Calculated properties

Li4Gd7Zn4Si10 (Cmmm)
functional: PBE+U
lattice parameter a: 6.729 Å
b lattice parameter: 32.40 Å
lattice constant c: 4.302 Å

NbPS (Immm), +0.5% uniaxial strain along [100]
functional: DFT-PBEsol
lattice parameter a: 3.413 Å
b lattice parameter: 4.682 Å
lattice constant c: 11.87 Å
density: 5.462 g/cm3
mean distance to the closest neighbouring atom: 2.448 Å
min. P–1NN distance: 2.224 Å
measured: NbPS (Immm): a = 3.438, b = 4.725, c = 11.88 Å (diffraction, on the paper's own axes); unstrained NbPS (Immm): density = 5.29 g/cm³ (powder)

tetragonal PbTiO3
functional: DFT-PBE
lattice parameter a: 3.837 Å
lattice constant c: 4.755 Å
density: 7.188 g/cm3
mean distance to the closest neighbouring atom: 1.990 Å
min. O–1NN distance: 1.742 Å
largest O–ligand distance in the first coordination shell: 1.988 Å
measured: a = 3.896 Å (perovskite cell, c/a 1.063), density = 7.96 g/cm³

VMo3Ge4Si4 (Imm2)
functional: DFT-PBE
lattice parameter a: 4.607 Å
b lattice parameter: 9.216 Å
lattice constant c: 8.080 Å
density: 7.180 g/cm3
mean distance to the closest neighbouring atom: 2.622 Å

CrMn3Ge4 (R3), -1.2% uniaxial strain along [0001]
functional: DFT-PBE
lattice parameter a: 6.763 Å
lattice constant c: 8.157 Å
density: 7.822 g/cm3
mean distance to the closest neighbouring atom: 2.421 Å
min. Cr–1NN distance: 2.401 Å
largest Cr–ligand distance in the first coordination shell: 2.924 Å

Fe3Ge (Pm-3m)
functional: DFT-PBEsol
lattice parameter a: 3.597 Å
density: 8.569 g/cm3
mean distance to the closest neighbouring atom: 2.543 Å
min. Fe–1NN distance: 2.543 Å
largest Fe–ligand distance in the first coordination shell: 2.543 Å
measured: a = 3.66 Å (cubic L1_2 (ε1))

Cu (Fm-3m)
functional: DFT-PBE
lattice parameter a: 3.637 Å
density: 8.773 g/cm3
mean distance to the closest neighbouring atom: 2.572 Å
measured: a = 3.61 Å (fcc, 298 K), density = 8.93 g/cm³ (wire)

ordered W0.5Mo0.5SeTe (P-6m2), -2.4% biaxial strain in the (0001) plane
functional: rev-vdW-DF2
lattice parameter a: 3.336 Å
lattice constant c: 13.71 Å
density: 8.708 g/cm3
mean distance to the closest neighbouring atom: 2.629 Å
min. W–1NN distance: 2.710 Å
largest W–ligand distance in the first coordination shell: 2.710 Å

CdGa4As4S (R3m)
functional: DFT-r2SCAN
lattice parameter a: 4.021 Å
lattice constant c: 49.76 Å
density: 5.171 g/cm3
mean distance to the closest neighbouring atom: 2.437 Å

GeSiCSn (P3m1), -3% biaxial strain in the (0001) plane
functional: DFT-PBEsol
lattice parameter a: 3.594 Å
lattice constant c: 6.237 Å
density: 5.509 g/cm3
mean distance to the closest neighbouring atom: 2.072 Å
min. Sn–1NN distance: 2.204 Å
largest Sn–ligand distance in the first coordination shell: 2.204 Å

TiBiFe2O6 (R3), at 6 GPa
functional: DFT-PBE
lattice parameter a: 5.288 Å
lattice constant c: 14.04 Å
density: 6.807 g/cm3
mean distance to the closest neighbouring atom: 1.986 Å
min. Fe–1NN distance: 1.958 Å
largest Fe–ligand distance in the first coordination shell: 2.163 Å

ordered Ba0.5Sr0.5HfO3 (Pmm2), +1.2% uniaxial strain along [001]
functional: DFT-PBE
lattice parameter a: 4.168 Å
b lattice parameter: 5.887 Å
lattice constant c: 5.984 Å
density: 7.667 g/cm3
mean distance to the closest neighbouring atom: 2.234 Å
min. Ba–1NN distance: 2.944 Å